Computed values

rhombohedral In2B3As2Sb3 (space group R3m) was studied in DFT (LDA), where its N(E) within ~0.2 eV of EF equals 0.192 states/eV per atom.
Ba2HfZrO6 (space group Fm-3m) (-3% biaxial strain in the (001) plane) was studied in MACE-MPA-0+D3(BJ) (machine-learned potential) (remark: without LO-TO splitting), where its highest-frequency Γ mode without LO–TO splitting equals 863 cm^-1.
tetragonal Ti3HfP2 (space group I4mm) was studied in TM (remark: doubtful: it includes the strain energy of another functional's geometry), where its enthalpy of formation equals -1.2 eV atom⁻¹.
ZnRh2NiC (space group P4/mmm) was studied in LDA (VWN), where its N(E) within ~0.2 eV of EF equals 0.246 states/eV per atom.
Within DFT (r2SCAN), tetragonal GaCd2AgSe4 (space group I-42m) (remark: without LO-TO splitting) is found to have a highest-frequency Γ mode without LO–TO splitting of 236 cm^-1.
fluorite-type CoSi2 (space group Fm-3m) (-2% axial strain in the [111] direction) was studied in CHGNet 0.3.0 (machine-learned potential), where its average volume per atom equals 13 Å³ per atom. Experiment gives unstrained CoSi2 (Fm-3m) a volume of 12.87 Å³/atom (diffraction).
GaBNP (space group P3m1) was studied in hybrid DFT (HSE06), where its theoretical lowest direct bandgap equals 1.443 eV.
Within DFT (LDA), orthorhombic VClBr3 (space group Pmn2_1) (P = 2 GPa) is found to have an average volume per atom of 26 Å³ per atom.
cubic In2AuPd (space group Fm-3m) was studied in BEEF-vdW (remark: without LO-TO splitting), where its highest-frequency Γ mode without LO–TO splitting equals 115 cm^-1.
trigonal MgRbAsBr6 (space group P312) was studied in DFT (PBEsol), where its Hill shear modulus equals 6.19 GPa, its E_VRH equals 16.25 GPa, its second-order elastic constant C11 equals 30.31 GPa, its second-order elastic constant C12 equals 13.18 GPa, its second-order elastic constant C13 equals 10.00 GPa and its second-order elastic constant C33 equals 14.30 GPa.
Within r2SCAN+SOC, orthorhombic GaIn2BSb2P2 (space group Pmm2) is found to have a N(E) within ~0.4 eV of EF of 0.125 states/eV per atom and a mixing energy relative to In2GaBSb4 and In2GaBP4 in the Pmm2 structure of 84.27 meV/atom.
Cs2SCl4IBr (space group I4mm) was studied in DFT (PBEsol), where its B0 equals 11 GPa.